First-principles data

At the HSE06, corrected for spin-orbit coupling level, CdI2-type germanium diiodide in P$\bar{3}$m1 shows an energy of formation of -0.3 eV per atom. As measured, it has a formation enthalpy of -92 kJ/mol (298 K).
At the r2SCAN+rVV10 level, chromium(III) oxychloride in Pmmn shows a volume of 16 Å³ per atom.
At the PBE level, dicalcium germanide in Pnma shows a lattice constant a of 7.665 Å, a lattice constant b of 4.857 Å and a lattice constant c of 9.072 Å. In experiments on it, a = 7.734, b = 4.834, c = 9.069 Å (diffraction, on the paper's own axes).
At the HSE06 level, Cs$_2$SnP$_2$Se$_6$ in P2$_1$/c shows a volume of 36 Å³ per atom. In the lab, Cs2SnP2Se6 (P21/c) shows a volume of 32.97 Å³/atom (293 K, diffraction).
According to PBE+D3, 1T-zirconium(IV) sulfide in P$\bar{3}$m1 (remark: without LO-TO splitting) has a top optical phonon of 323 cm⁻¹. Experimentally, it has a highest zone-centre phonon of 334 cm⁻¹ (1T trigonal, 300 K, micro-Raman spectroscopy).
According to vdW-DF-cx, hexagonal chromium monohydride in P6$_3$/mmc has a spin moment of Cr of 0.00 μB.
At the r2SCAN+rVV10 level, monoclinic Fe$_4$Al$_{13}$ shows an energy of formation of -0.2 eV per atom.
At the r2SCAN+U+rVV10 level, orthorhombic CuGeO3 in Pmma shows a spin moment of Cu of 0.73 μB.
At the G0W0@PBE level, In$_2$BP$_3$O$_{12}$ in P6$_3$/m (r²SCAN-relaxed geometry) shows a calculated least direct gap of 7.11 eV.
According to MS2, MnPd in Pm$\bar{3}$m has a spin moment of Mn of 3.96 μB. Experiment gives MnPd (P4/mmm) an ordered moment of 4.4 μB (for Mn, neutron diffraction).
According to PBEsol, Bi$_2$CdS$_4$ in C2/m has an energy of formation of -0.5 eV per atom.
According to r2SCAN+rVV10, Fe$_4$O$_5$ in Cmcm has an energy of formation of -1.6 eV per atom.
At the HSE06+D3 level, sodium ditungstate in Cmce (remark: D3 may have made this false) shows an electronic permittivity of 3.00.
At the vdW-DF-cx level, argyrodite-type Ag$_8$SiS$_6$ in Pna2$_1$ (remark: it relaxed far from the starting structure) shows an energy of formation of -0.2 eV per atom.
At the PBEsol level, alpha-BiB3O6 in C2 shows an electronic permittivity of 3.48. In the lab, BiB3O6 (C2) shows an electronic permittivity of 2.9 (monoclinic, single crystal, along b, 300 K, polarized IR reflectivity).
According to HSE06, scandium trifluoride in Pm$\bar{3}$m has an elastic constant C33 of 253 GPa, an elastic constant C44 of 19.5 GPa and an elastic constant C66 of 19.5 GPa.
According to rev-vdW-DF2, lithium azide in C2/m has a volume of 11 Å³ per atom.
At the vdW-DF3-opt2 level, C12A7 in I$\bar{4}$ shows a lattice constant a of 12.024 Å and a lattice constant c of 11.922 Å.
According to r2SCAN+rVV10, LuCoC$_2$ in Amm2 has a longitudinal speed of sound of 5.97 km/s, a transverse speed of sound of 3.41 km/s and a Debye temperature of 499 K. As measured, it has a Debye temperature of 444 K (orthorhombic CeNiC2-type, calorimetric, low temperature specific heat).
According to optB86b-vdW, cesium triborate in P2$_1$2$_1$2$_1$ has a lattice constant a of 6.221 Å, a lattice constant b of 8.523 Å and a lattice constant c of 9.093 Å. In experiments on it, a = 6.213, b = 8.521, c = 9.17 Å (diffraction, on the paper's own axes).
At the r²SCAN level, wurtzite cadmium sulphide in P6$_3$mc shows a static permittivity of 9. Measurements on CdS (P63mc) find a static permittivity of 8.9 (hexagonal, single crystal).
At the PBE0 level, CsBa2SnS4Cl in P21/c shows an energy of formation of -1.7 eV per atom.
According to r2SCAN+D3, TmZn in Pm-3m has an energy of formation of -0.4 eV per atom.
According to r2SCAN0, tetragonal thallium indium ditelluride has a volume of 34 Å³ per atom. As measured, it has a volume of 32.38 Å³/atom (diffraction).
According to optB88-vdW, HoPt$_2$ in Fd$\bar{3}$m has a volume of 19 Å³ per atom. In experiments on HoPt2 (Fd-3m), the volume is 18.23 Å³/atom (diffraction).
According to HSE06+D3, B1 rubidium chloride has a volume of 34 Å³ per atom. As measured, RbCl (Fm-3m) has a volume of 35.63 Å³/atom (diffraction).
According to r2SCAN+rVV10, CdI2-type titanium dichloride in P$\bar{3}$m1 has an energy of formation of -1.9 eV per atom. In the lab, it shows a formation enthalpy of -504.11 kJ/mol (298 K).
According to HSEsol, RhAs3 in Im-3 has an energy of formation of -0.6 eV per atom.
At the RPBE level, ErVO4 in I41/amd shows a lattice constant a of 7.211 Å and a lattice constant c of 6.323 Å. In experiments on ErVO4 (I41/amd), a = 7.1, c = 6.28 Å (powder XRD).
According to MS2, fluorite-type mercury(II) fluoride has an energy of formation of -1.3 eV per atom. Measurements on it find a formation enthalpy of -422.6 kJ/mol (cubic, 298 K).
At the LAK level, ureyite (NaCrSi$_2$O$_6$) shows a volume of 11 Å³ per atom. Experiment gives it a volume of 10.50 Å³/atom (297 K, diffraction).
At the r²SCAN level, MnPt in P4/mmm shows an energy of formation of -0.7 eV per atom.